Within MACE-MPA-0 (machine-learned potential), Zr2NbCo2 in Immm (+1.2% biaxial strain in the (001) plane) is found to have an energy relative to the unstrained cell of 3.774 meV/atom and a mean in-plane stress, positive in tension of 2.882 GPa.
TaNbCSe₂ in P3m1 was studied in HSE06+D3(BJ) (remark: without LO-TO splitting), where its top optical phonon equals 622 cm-1.
Within DFT (PBEsol), CaIrRuSi₂ in I4̄m2 is found to have an energy of formation of -0.87 eV/atom.
Within MACE-MPA-0 (machine-learned potential), MgNi₂Al in P4/mmm (+2.25% uniaxial strain along [110]) is found to have a lowest optical phonon at the zone centre (negative if imaginary) of 138.1 cm⁻¹.
Within DFT (PBEsol), Sc3AlN4 in R-3m (-1% biaxial strain in the (0001) plane) is found to have a strain normal to the (0001) plane of 0.417 %.
Within DFT (PBEsol), Pt₃AuInSn in P3m1 is found to have an energy of formation of -0.30 eV/atom.
Within evGW0@r2SCAN, Na3In3SeS5 in P31m (at 2 GPa) is found to have a calculated smallest direct gap of 3.446 eV.
Ga₄AsP₂Sb in I4̄ was studied in DFT (PBEsol), where its mean electron mass equals 0.06 m_e.
In experiments on LiAlSi (F-43m), a = 5.922 Å (MgAgAs type). Within DFT (PBEsol), LiAlSi in F4̄3m is found to have a lattice constant a of 5.898 Å, a density of 2.008 g/cm³, a mean distance to the nearest neighbour of 2.554 Å and a mean distance from Si to its 8 nearest neighbours of 2.554 Å.
Experiment gives WSi2 (I4/mmm) a highest zone-centre phonon of 450 cm⁻¹ (film, Raman scattering). hexagonal WSi₂ (+1% biaxial strain in the (10-10) plane) was studied in DFT (PBEsol) (remark: without LO-TO splitting), where its top optical phonon equals 412 cm-1.
Within AM05, AuCu₆Si in P6̄m2 (remark: doubtful) is found to have a density of states within about 0.2 eV of the Fermi level of 0.331 states/eV per atom.
Within rSCAN, Au₂SnSb₂ in R3̄m (remark: doubtful: it includes the strain energy of another functional's geometry) is found to have an energy of formation of -0.03 eV/atom.
Ba₂SrInC in P4/mmm was studied in MS-PBEl, where its density of states within about 0.2 eV of the Fermi level equals 1.613 states/eV per atom.
Within vdW-DF-cx, Co₃PtN in Pm3̄m is found to have a net moment of 1.00 μB/atom.
ZrTaW2Si2 in Fmm2 was studied in MACE-MPA-0 (machine-learned potential), where its shear modulus (Hill average) equals 110.9 GPa, its Young's modulus (Hill average) equals 286.6 GPa, its Poisson's ratio (Hill average) equals 0.292, its longitudinal speed of sound in a polycrystal equals 5.556 km/s, its transverse speed of sound in a polycrystal equals 3.013 km/s and its elastic Debye temperature equals 399.2 K.
Within HSE06 hybrid DFT, RbMgH2F in P4/mmm (+2.25% uniaxial strain along [110], other dimensions held) is found to have a calculated band gap of 3.70 eV.